Simulation summary

potassium nitrate (KNO3) in R3m, +0.5% (10-10) biaxial strain by DFT-r2SCAN => length of lattice vector c 8.735 Å, theoretical density 2.235 g/cm³, average distance from each atom to its closest neighbor 1.565 Å, shortest center-to-vertex distance in the O coordination polyhedron 1.261 Å, d_max from O to its first coordination shell 1.262 Å, strain along the (10-10) plane normal -0.377 %; vs measured: unstrained KNO3 (R3m): a = 5.487, c = 9.156 Å (diffraction); unstrained KNO3 (saltpeter, Pnma): density = 2.11 g/cm³ (283.8 K)
MgAg2Se4 in I41/a by DFT-PBEsol => atomic volume 22 Å3/atom
Si3C in P3m1, at 6 GPa by DFT-HSE06 => DOS within ~0.4 eV of E_F 0.149 states/eV per atom
Cu2STe in P-4m2, +1.6% biaxial strain in the (100) plane by PBEsol+DMFT => highest long-lived on-site d-electron moment in the paramagnetic (PM) phase 0.014 μB, max. d-shell μ_inst 0.425 μB, quasiparticle mass enhancement 1.010